First-principles data

ZrAuGa in No. 216 was studied in HSEsol, where its mean atomic volume equals 19.9 Å³ per atom.
Within r2SCAN+rVV10, Ba4Pd3Cu3 in R3m is found to have a mean atomic volume of 29.0 Å³ per atom.
Within DFT (r2SCAN), Mn2OsN in P-6m2 is found to have a mean atomic volume of 10.9 Å³ per atom.
Within r2SCAN+rVV10, As4S3 (tetraarsenic trisulfide) in No. 198 is found to have a mean atomic volume of 27.9 Å³ per atom. As measured, As4S3 (Pnma) has a volume of 26.28 Å³/atom (diffraction).
Within DFT (r2SCAN), AgHgZnInS4 in I-4 is found to have a mean atomic volume of 23.5 Å³ per atom.
Ti2NiSi2 in No. 12 was studied in DFT (r2SCAN), where its mean atomic volume equals 13.8 Å³ per atom.
SnSe (tin monoselenide) in No. 166 was studied in hybrid DFT (HSE06), where its mean atomic volume equals 32.3 Å³ per atom. Experiment gives SnSe (Fm-3m) a volume of 27.27 Å³/atom (diffraction).
Ti6Fe6H in P4/mmm was studied in DFT (r2SCAN), where its mean atomic volume equals 12.7 Å³ per atom.
Ba4Al8O15 in P6322 was studied in DFT (r2SCAN), where its mean atomic volume equals 15.2 Å³ per atom.
Within r2SCAN+U, ordered K2.5Na0.5Ni2O4 in No. 38 is found to have a mean atomic volume of 15.7 Å³ per atom.
Within DFT (r2SCAN), ordered Ba0.5Ca0.5SnTeO6 in No. 149 is found to have a mean atomic volume of 14.6 Å³ per atom.
Within DFT (r2SCAN), MgAlSiP3 in No. 21 is found to have a mean atomic volume of 20.7 Å³ per atom.
Within DFT (r2SCAN), BeTaN2 in No. 186 is found to have a mean atomic volume of 9.5 Å³ per atom.
Within r2SCAN+D4, Cd2TeI2 in No. 166 is found to have a mean atomic volume of 33.0 Å³ per atom.
Within DFT (r2SCAN), Cs3Ca2Mo2O8(AsO4) in No. 15 is found to have a mean atomic volume of 18.6 Å³ per atom.
Within DFT (PBEsol), Al20Si4P15 in No. 51 is found to have a mean atomic volume of 20.6 Å³ per atom.
Ba3CdCo2O6 in No. 62 was studied in r2SCAN+U, where its mean atomic volume equals 16.3 Å³ per atom.
Vernier-phase Y7O6F9 was studied in DFT (r2SCAN), where its mean atomic volume equals 13.3 Å³ per atom.
TiTa3B8 in P6/mmm was studied in DFT (r2SCAN), where its mean atomic volume equals 9.0 Å³ per atom.
Within DFT (r2SCAN), ReCoSi3 in Pbcn is found to have a mean atomic volume of 13.1 Å³ per atom.
NdLuF6 in No. 150 was studied in DFT (r2SCAN), where its mean atomic volume equals 12.0 Å³ per atom.
Within r2SCANh, LaMg3Sb5Se6S6 in No. 8 is found to have a mean atomic volume of 27.5 Å³ per atom.
Within DFT (r2SCAN), MgAl3ON3 in No. 31 is found to have a mean atomic volume of 10.8 Å³ per atom.
Within hybrid DFT (HSE06), LiTiPtGa in No. 216 is found to have a mean atomic volume of 14.1 Å³ per atom.